First-principles data

Task: estimate the GGA-PBEsol result for t-O2Zr (at 5 gigapascals).
Answer: lowest optical-branch frequency at the BZ center (negative for an imaginary mode) 142.7 cm-1

Task: estimate the GGA-PBE result for a sheet of ZrSe2.
Answer: electron affinity (EA) 5.12 eV

Q: What does SevenNet-l3i5+D3(BJ) (machine-learned potential) give for SrCd3O4 [R-3m]?
A: The volume is 14.1 Å³/atom.

Task: estimate the WC result for CInZr2 MAX phase ((0001) in-plane biaxial strain of +3%).
Answer: DOS within ~0.2 eV of EF 0.308 states/eV per atom

Q: What does LDA give for Sn2TiBiO6 [Fm-3m]?
A: The volume is 13.6 Å³/atom.

Q: What does r²SCAN give for LaO6RbSn2 [I-42m, no. 121]?
A: The theoretical bandgap energy is 2.22 eV.

Q: What does GGA-PBE give for GaInPSb [Pmm2, no. 25] ((001) in-plane biaxial strain of -1%)?
A: The a-axis lattice constant is 4.211 angstrom, the b is 4.273 angstrom, the lattice constant c is 6.180 angstrom, the density is 5.037 g/cm³, the average nearest-neighbor distance is 2.548 angstrom and the minimum distance from Ga to its nearest neighbors is 2.472 angstrom.

Task: estimate the GGA-PBE result for Si5Sn [P3m1, no. 156] ((0001) in-plane biaxial strain of -1%).
Answer: lowest optical-branch frequency at the BZ center (negative for an imaginary mode) 66.52 cm-1

Q: What does GFN1-xTB (tight binding) give for C4Si3Zr [R3m, no. 160]?
A: The lowest optical-branch frequency at the BZ center (negative for an imaginary mode) is 68.27 cm-1.

Q: What does GW (G0W0@PBE) give for LaO3Y [P3m1, no. 156]?
A: The theoretical bandgap energy is 5.65 eV.

Task: estimate the GGA-PBEsol result for Ag2AuIn [P-6m2, no. 187].
Answer: C33 157.1 GPa, C44 29.06 GPa, isotropically averaged Drude plasma energy 7.234 eV, ab-plane unscreened plasma frequency 7.214 eV, Drude plasma energy ħω_p along the c axis 7.275 eV and directionally averaged resistivity–mean free path product 11.21 10⁻¹⁶ Ω m²

Task: estimate the PBEsol+D3(BJ) result for chalcopyrite CuGaSe2 [I-42d] (-1% uniaxial strain along [001]).
Answer: strain energy per atom 0.336 meV per atom and uniaxial stress σ (positive in tension) -0.490 GPa

Task: estimate the GGA-PBEsol result for ordered PtGe0.5Si0.5 [Pmc2_1, no. 26].
Answer: DOS within ~0.2 eV of EF 0.228 states/eV per atom

Q: What does GGA-PBEsol give for ordered CdS0.5Te0.5 [P-4m2, no. 115]?
A: The density is 5.446 g/cm³, the average nearest-neighbor distance is 2.622 angstrom, the a-axis lattice constant is 4.369 angstrom, the lattice constant c is 6.141 angstrom and the average distance from the Cd site to its first coordination shell is 2.570 angstrom.

Task: estimate the GGA-PBE result for a sheet of S2Zr (biaxial strain ε∥ = -1%).
Answer: average nearest-neighbor distance 2.563 angstrom, z_max − z_min of the atomic positions 2.931 angstrom, minimum distance from Zr to its nearest neighbors 2.563 angstrom and maximum distance from Zr to its first-shell neighbors 2.563 angstrom

Q: What does PET-OMat-S+D3(BJ) (machine-learned potential) give for ordered W0.25Mo0.75S2 [Imm2, no. 44]?
A: The lowest optical-branch frequency at the BZ center (negative for an imaginary mode) is 26.16 cm-1.

Q: What does revTPSS give for bcc Ta?
A: The DOS at the Fermi level is 1.257 states/eV per atom and the average vF is 6.338 10⁵ m/s.

Q: What does PET-OMat-S+D3(BJ) (machine-learned potential) give for ordered HgS0.5Se0.5 [P3m1, no. 156]?
A: The E_f is -0.17 eV/atom.

Task: estimate the r²SCAN result for alpha-Li3Sb.
Answer: theoretical minimum vertical band gap 2.335 eV
As measured, Li3Sb (Fm-3m) has a smallest direct gap of 3.1 eV (film, optical).

Q: What does PBE+D3(BJ) give for PtSTe [R3m, no. 160]?
A: The lowest optical-branch frequency at the BZ center (negative for an imaginary mode) is 96.73 cm-1.

Task: estimate the MACE-MPA-0 (machine-learned potential) result for MgZnO2 [P3m1] (P3m1 order with 17% unlike pairs).
Answer: volume 12.3 Å³/atom

Q: What does GGA-PBE give for Co2NiP2Rh [P-62m, no. 189] (+1% axial strain in the [0001] direction)?
A: The net magnetization is 0.16 μB per atom.

Q: What does GGA-PBE give for a sheet of HfZrSiGeTe8 (on the lattice of HfTiSiGeTe8) (remark: doubtful)?
A: The E_vac − E_VBM is 4.59 eV.

Task: estimate the GGA-PBEsol result for AsGaLa [I-4m2, no. 119] (-3% equibiaxial strain in (100), other strain components zero) (remark: doubtful).
Answer: strain energy per atom 24.47 meV per atom

Q: What does rSCAN give for AgF4Sc [R-3m, no. 166]?
A: The E_f is -3.19 eV/atom.

Task: estimate the GGA-PBEsol result for ordered Mg0.25Zn0.75S [P3m1, no. 156] ((0001) in-plane biaxial strain of +0.75%).
Answer: a-axis lattice constant 3.860 angstrom, lattice constant c 12.53 angstrom, density 3.581 g/cm³, average nearest-neighbor distance 2.336 angstrom, minimum distance from Mg to its nearest neighbors 2.400 angstrom and maximum distance from Mg to its first-shell neighbors 2.455 angstrom

Q: What does GGA-PBE give for ZrMoN2 [R-3m]?
A: The volume is 11.1 Å³/atom.

Q: What does vdW-DF give for B2NSb [P-6m2, no. 187]?
A: The volume is 18.0 Å³/atom.

Q: What does LDA give for a sheet of ordered AlSe0.5S0.5?
A: The electron affinity (EA) is 4.23 eV.

Task: estimate the GGA-PBE result for HgK [P-1, no. 2] ((001) in-plane biaxial strain of +1.5%).
Answer: DOS within ~0.2 eV of EF 0.466 states/eV per atom

Q: What does GGA-PBE give for CrN4Nb2Ti [P2/m, no. 10]?
A: The volume is 10.0 Å³/atom.

Q: What does r²SCAN give for Sr3GaPO7 [P63mc] (on the lattice of Ba3GaPO7)?
A: The theoretical bandgap energy is 3.37 eV.